First-principles data

Dy₂Ir₂In [P4/mbm] | GGA-PBE | atomic volume 21.7 Å^3/atom
TeO₂ [P4₂/mbc] | HSE06 hybrid DFT | atomic volume 16.9 Å^3/atom; vs experiment: TeO2 (P41212): volume = 14.70 Å³/atom (diffraction)
Li₂CoBr₂Cl₂ [Cmmm] | HSE06 hybrid DFT | atomic volume 21.0 Å^3/atom
Cs₂SnBr₆ [Fm3̄m] | GGA-PBE | atomic volume 39.6 Å^3/atom
Ge2OsS2 [P21/c] | r2SCAN meta-GGA | atomic volume 17.2 Å^3/atom
Li₂ZnSiS₄ [Pc] | r2SCAN meta-GGA | atomic volume 19.4 Å^3/atom
Tl₅BiO₄ [P1̄], NM calculation | r2SCAN meta-GGA | atomic volume 23.8 Å^3/atom
KAsF₆ [R3̄] | r2SCAN meta-GGA | atomic volume 13.8 Å^3/atom; vs experiment: volume = 14.17 Å³/atom (291 K, diffraction)
LaAcF6 [P21/m] | GGA-PBEsol | atomic volume 14.7 Å^3/atom
Fe₃W₇N₁₂ [C2/m] | r2SCAN meta-GGA | atomic volume 10.3 Å^3/atom
HoIn₃ [Pm3̄m] | GGA-PBE | atomic volume 24.9 Å^3/atom; vs experiment: volume = 23.86 Å³/atom (diffraction)
CsS₃I [R3m] | r2SCAN meta-GGA | atomic volume 33.5 Å^3/atom
K3Mn2F9 [R3m] | r²SCAN+U | atomic volume 15.6 Å^3/atom
Mg₂ZrSe₄ [Cmmm] | r2SCAN meta-GGA | atomic volume 23.5 Å^3/atom
Sr₂NiAl₂O₇ [P4̄2₁m] | r2SCAN meta-GGA | atomic volume 14.1 Å^3/atom
BaPbBr4 [I41/amd] | r²SCAN+rVV10 | atomic volume 35.0 Å^3/atom
LaC8 [Fddd] | r2SCAN meta-GGA | atomic volume 11.1 Å^3/atom
D022-TiGa₃ | r2SCAN meta-GGA | atomic volume 15.4 Å^3/atom; vs experiment: volume = 15.67 Å³/atom (diffraction)
CuAuI4 [P42/m] | HSE06 hybrid DFT | atomic volume 40.4 Å^3/atom
CsCl-type LaIn [Pm-3m] | r2SCAN meta-GGA | atomic volume 31.0 Å^3/atom
HgO [P4₁22] | r²SCAN+rVV10 | atomic volume 16.9 Å^3/atom; vs experiment: HgO (Imm2): volume = 16.13 Å³/atom (diffraction)
NaMgAs [P4/nmm] | r²SCANh | atomic volume 22.8 Å^3/atom; vs experiment: volume = 23.26 Å³/atom (diffraction)
InS [Pccn] | GGA-PBE | atomic volume 28.2 Å^3/atom; vs experiment: InS (Pnnm): volume = 23.29 Å³/atom (diffraction)
K₂SrP₆ [P6/mmm] | LAK | atomic volume 28.8 Å^3/atom
FeOBr [Pmmn] | r²SCAN+U | atomic volume 18.8 Å^3/atom
Pt₃Sb₂ [Ibam] | r²SCAN+D4 | atomic volume 19.1 Å^3/atom
AgCuBr₂ [P4̄2m] | r²SCAN+rVV10 | atomic volume 23.8 Å^3/atom
AgCr(SO₄)₂ [C2/m] | r²SCAN+U | atomic volume 12.5 Å^3/atom
TiCoH3 [Cmcm] | r2SCAN meta-GGA | atomic volume 6.8 Å^3/atom
MoOCl₃ [P2₁/c] | r²SCAN+rVV10 | atomic volume 22.8 Å^3/atom
Ni8Fe3S12 [P-31m] | r2SCAN meta-GGA | atomic volume 14.7 Å^3/atom
NaMoSi₂O₆ [P1̄] | r2SCAN meta-GGA | atomic volume 11.1 Å^3/atom